Computed values

orthorhombic Al<sub>6</sub>P<sub>2</sub>AsSb<sub>3</sub> [Pmm2]
functional: PBE+D4
calculated E<sub>gap</sub>: 0.9 eV

CaCu5-type LaNi<sub>5</sub> [P6/mmm], +3% biaxial strain in the (11-20) plane
functional: PBEsol
remark: doubtful: the average over energy may be far from the value at the Fermi level itself, and can even change the other way
density of states within about 0.2 eV of the Fermi energy: 1.071 states/eV per atom

tetragonal ordered BaZr<sub>0.5</sub>Ti<sub>0.5</sub>O<sub>3</sub> [P4/mmm]
functional: PBE+U
V/N: 14 Å³ per atom

Sc2InGaS6 [R3]
functional: MS2
harmonic average of the effective mass of holes over crystal directions: 1.747 m₀

Ag3Cu3Sn2 [Pm]
functional: PBEsol
density of states within about 0.2 eV of the Fermi energy: 0.237 states/eV per atom

trigonal AgSbSe<sub>2</sub> [P3m1], at 4 GPa
functional: PET-OMat-S+D3(BJ) (machine-learned potential)
V/N: 26 Å³ per atom

GeScSbTe4 [I-4m2], +0.75% uniaxial strain along [001]
functional: MACE-MPA-0 (machine-learned potential)
strain energy per atom: 0.397 meV/atom
uniaxial stress (+ tensile, − compressive): 0.541 GPa

tetragonal Te<sub>3</sub>MoO<sub>12</sub> [P4/m]
functional: PET-MAD-S 1.6 (machine-learned potential)
V/N: 13 Å³ per atom

HfS2, sheet
functional: HSE06
ionisation energy: 6.9 eV

orthorhombic Nb<sub>3</sub>MoSe<sub>8</sub> (niobium molybdenum selenide) [Pmm2], -3% biaxial strain in the (010) plane
functional: rev-vdW-DF2
remark: doubtful: the k-mesh, or the interpolation on it, may be too coarse
density of states within about 0.4 eV of the Fermi energy: 0.644 states/eV per atom

hexagonal TiCo<sub>6</sub>Ge<sub>6</sub> (titanium cobalt germanide) [P6/mmm], -3% biaxial strain in the (0001) plane
functional: LDA
density of states within about 0.4 eV of the Fermi energy: 0.791 states/eV per atom

orthorhombic HfZr<sub>2</sub>Ni<sub>3</sub>Al<sub>3</sub> intermetallic [Amm2]
functional: PBEsol
V/N: 15 Å³ per atom

MgZn3O4 [I-42m], +3% biaxial strain in the (001) plane
functional: PBEsol
lattice strain Δd/d<sub>0</sub> of the (001) planes: -4.937 %

rhombohedral ordered GaP<sub>0.25</sub>As<sub>0.5</sub>Sb<sub>0.25</sub> [R3m]
functional: GFN1-xTB (tight binding)
bulk elastic modulus: 59 GPa

TiWSn6 [C2/m]
functional: PBEsol
net magnetic moment μ: 0.0 μB per atom

trigonal ordered Ge<sub>0.625</sub>Si<sub>0.375</sub> [P3m1], -2.4% uniaxial strain along [0001]
functional: PBEsol
length of lattice vector a: 3.961 Å
c lattice constant: 12.62 Å
mass per unit volume: 4.331 g/cm3
mean nearest-neighbour distance: 2.387 Å
d<sub>min</sub>(Ge–first shell): 2.366 Å
distance from Ge to its farthest first-shell neighbor: 2.441 Å

3R-MoSe<sub>2</sub>, -1.5% biaxial strain in the (0001) plane
functional: LDA (VWN)
calculated E<sub>gap</sub>: 0.7 eV
measured: MoSe2 (3-layer polytype, R3m): optical gap 1.4 eV (nanostructure, 2 layers, 4 K, photoluminescence)

cubic Sr<sub>2</sub>PbSnO<sub>6</sub> (strontium lead tin oxide) [Fm-3m]
functional: MS2
remark: doubtful: it includes the strain energy of another functional's geometry
ΔE<sub>f</sub>: -2.1 eV/atom

InGaTe2 [I222]
functional: PBEsol
distance from In to its farthest first-shell neighbor: 3.461 Å

MnFeCo6 [Fm-3m]
functional: MEAM (force field)
lowest zone-center optical phonon frequency (negative if imaginary): 121.4 cm⁻¹

orthorhombic ScPb<sub>2</sub>TaO<sub>6</sub> (scandium lead tantalum oxide) [Pmm2]
functional: LAK
ΔE<sub>f</sub>: -2.7 eV/atom

SC16 GaAs [Pa-3]
functional: r²SCAN+rVV10
V/N: 21 Å³ per atom
measured: GaAs (F-43m): volume 22.59 Å³/atom (diffraction)

Ru4GeSi3 [R3]
functional: r²SCAN
remark: doubtful: the gap is so narrow that the bands may be inverted
harmonic average of the effective mass of holes over crystal directions: 1.234 m₀

cubic KF (potassium fluoride) [Fm-3m]
functional: PBE
remark: without LO-TO splitting
highest phonon wavenumber at q = 0 (without LO–TO splitting): 166 cm⁻¹
measured: highest zone-centre phonon 185.8 cm⁻¹

monoclinic Sr<sub>2</sub>CrV<sub>2</sub>O<sub>9</sub> (strontium chromium vanadium oxide) [Cc]
functional: PBE+U
maximum local spin moment: 1.050 μB

monoclinic NiAgCu<sub>2</sub> intermetallic [P2<sub>1</sub>/m], -3% biaxial strain in the (010) plane
functional: PET-MAD-S 1.6 (machine-learned potential)
strain energy per atom: 18.96 meV/atom
avg. in-plane stress (+ = tension): -7.745 GPa

orthorhombic ordered In<sub>0.5</sub>Al<sub>0.5</sub>As<sub>0.5</sub>Sb<sub>0.5</sub> [Pmm2], on the lattice of InGaAsSb
functional: PBEsol
mean nearest-neighbour distance: 2.581 Å
average of the 4 shortest interatomic distances from the Al site: 2.580 Å

triclinic K<sub>4</sub>Pd<sub>3</sub>CoF<sub>12</sub> (potassium palladium cobalt fluoride) [P-1]
functional: PBE+U
V/N: 15 Å³ per atom

In3GaTe4 [P3m1]
functional: PBE+D3(BJ)
remark: without LO-TO splitting
highest phonon wavenumber at q = 0 (without LO–TO splitting): 237 cm⁻¹

cubic CaTaFe<sub>4</sub> intermetallic [F-43m], +3% biaxial strain in the (001) plane
functional: PBEsol
density of states within about 0.2 eV of the Fermi energy: 0.748 states/eV per atom
spin polarization P close to the Fermi level: 11.04 %
maximum local spin moment: 1.768 μB
avg. in-plane stress (+ = tension): 4.848 GPa

hexagonal ordered Sn<sub>1.5</sub>Ge<sub>0.5</sub>C [P6<sub>3</sub>mc]
functional: PBE
ΔE<sub>f</sub>: 0.8 eV/atom

rock-salt CrN [Fm-3m]
functional: PBEsol
remark: not the ground state; doubtful
spin polarization P close to the Fermi level: 56.17 %